DFT results

revTPSS predicts that Ru2CoNiAl4 [R-3m] has a mean density of states in a window of roughly ±0.2 eV centred on E_F of 0.202 states/eV per atom.

WC gives D023 Al3Zr [I4/mmm] ((001) biaxial strain, ε = +2%) a mean density of states in a window of roughly ±0.2 eV centred on E_F of 0.288 states/eV per atom.

vdW-DF predicts that Br2CuHNa [Pmmm] (P = 5 GPa) has a mean density of states in a window of roughly ±0.2 eV centred on E_F of 0.256 states/eV per atom.

RPBE predicts that CrSr2Te6Ti [P-3m1] has a mean density of states in a window of roughly ±0.2 eV centred on E_F of 0.567 states/eV per atom, a spin polarization near E_F of 9.19 % and a largest single-site spin moment (m_max) of 2.548 Bohr magnetons.

DFT (PBEsol) gives Al2CoIr [P4/mmm] (ε_[110] = -1%, uniaxial) a mean density of states in a window of roughly ±0.2 eV centred on E_F of 0.323 states/eV per atom, a mean Fermi velocity ⟨v_F⟩ of 3.818 10⁵ m/s, a spin polarization near E_F of 14.85 %, a largest single-site spin moment (m_max) of 0.221 Bohr magnetons, an E_strained − E_unstrained of 1.406 meV atom⁻¹ and a uniaxial stress (tension positive) of -3.431 GPa.

DFT (PBEsol) gives rock-salt CrN (remark: not the ground state) a mean density of states in a window of roughly ±0.2 eV centred on E_F of 1.162 states/eV per atom, a mean Fermi velocity ⟨v_F⟩ of 2.500 10⁵ m/s, a spin polarization near E_F of 55.76 %, a VRH shear modulus G of 97.50 GPa, an isotropic Young's modulus in the Voigt–Reuss–Hill (VRH) scheme of 251.8 GPa and a C11 of 432.3 GPa. Measurements on it find a Young's modulus of 400 GPa (B1-NaCl). Measurements on CrN (Fm-3m) find a C11 of 540 GPa (film, X-ray diffraction strain analysis of a polycrystalline coating).

PBE+D3(BJ) gives AlAs3La2 [P-6m2] a mean density of states in a window of roughly ±0.2 eV centred on E_F of 0.492 states/eV per atom.

DFT (PBEsol) predicts that Co2Fe3Pt3 [P-4m2] (keeping the Mn3Fe3Co2 lattice) has a mean density of states in a window of roughly ±0.2 eV centred on E_F of 1.314 states/eV per atom, a spin polarization near E_F of -34.26 % and a largest single-site spin moment (m_max) of 2.358 Bohr magnetons.

LAK gives TiTa2C3 [P-3m1] (on the lattice of HfTa2C3) a mean density of states in a window of roughly ±0.2 eV centred on E_F of 0.309 states/eV per atom.

GFN1-xTB (tight binding) gives MoPtS4 [P-3m1] (remark: doubtful: it relaxed to a cell whose proportions differ from the given one's by over 8%) a mean density of states in a window of roughly ±0.2 eV centred on E_F of 0.372 states/eV per atom, a VRH shear modulus G of 8.89 GPa, an isotropic Young's modulus in the Voigt–Reuss–Hill (VRH) scheme of 25.16 GPa, a C11 of 87.78 GPa, a C12 of 33.06 GPa and a C13 of 30.74 GPa.

DFT (PBEsol) gives Hf2S2Se4V [C2/m] (remark: doubtful: a missing or small moment may come from starting with too little spin, or none) a mean density of states in a window of roughly ±0.2 eV centred on E_F of 0.582 states/eV per atom.

rSCAN gives Ir2Ni [P-3m1] (keeping the Co2Ni lattice) a mean density of states in a window of roughly ±0.2 eV centred on E_F of 0.901 states/eV per atom and a mean Fermi velocity ⟨v_F⟩ of 5.374 10⁵ m/s.

DFT (r2SCAN) predicts that CoGe2Ni3Si2 [Pm] (+1.5% [001] uniaxial strain, lateral dimensions fixed) has a mean density of states in a window of roughly ±0.2 eV centred on E_F of 0.291 states/eV per atom.

DFT (r2SCAN) predicts that hcp Li has a mean density of states in a window of roughly ±0.2 eV centred on E_F of 0.450 states/eV per atom and a mean Fermi velocity ⟨v_F⟩ of 8.591 10⁵ m/s.

DFT (PBE) predicts that Co3GePtSi3 [R3] ((11-20) biaxial strain, ε_∥ = +1.5%, ε_⊥ = 0) has a mean density of states in a window of roughly ±0.2 eV centred on E_F of 0.474 states/eV per atom and an average in-plane stress (tensile positive) of 5.718 GPa.

vdW-DF-cx predicts that Al3Ni2 [P4/mmm] (keeping the Fe3Ni2 lattice) has a mean density of states in a window of roughly ±0.2 eV centred on E_F of 0.344 states/eV per atom.